Calculated properties

When InGaSc₂N₄ (space group No. 156) (P3m1 ordering, 30% unlike pairs) is calculated with MACE-MPA-0 (machine-learned potential), the E_form is -0.92 eV per atom.
When NbTa₃O₈ (space group No. 123) is calculated with PBE, the E_form is -2.29 eV per atom.
When TiVN₂ (space group No. 25) is calculated with SCAN, the E_form is -1.45 eV per atom.
We ran PBEsol on PtGa4 (space group Fmmm) and found that its E_form is -0.30 eV per atom.
We ran LAK on ScGaSnO₅ (space group No. 10) (remark: doubtful: it includes the strain energy of another functional's geometry) and found that its E_form is -2.67 eV per atom.
We ran PBE on TlScTe₂ (space group No. 123) (remark: doubtful: it includes the strain energy of another functional's geometry) and found that its E_form is -0.39 eV per atom.
When HgSO₄ (mercuric sulfate) (space group No. 31) is calculated with r²SCAN, the E_form is -1.14 eV per atom. Measurements on it find a formation enthalpy of -707.4 kJ/mol (powder, standard thermochemical table).
We ran PBE on Sn₂Si₃Ge₅ (space group No. 119) and found that its E_form is 0.09 eV per atom.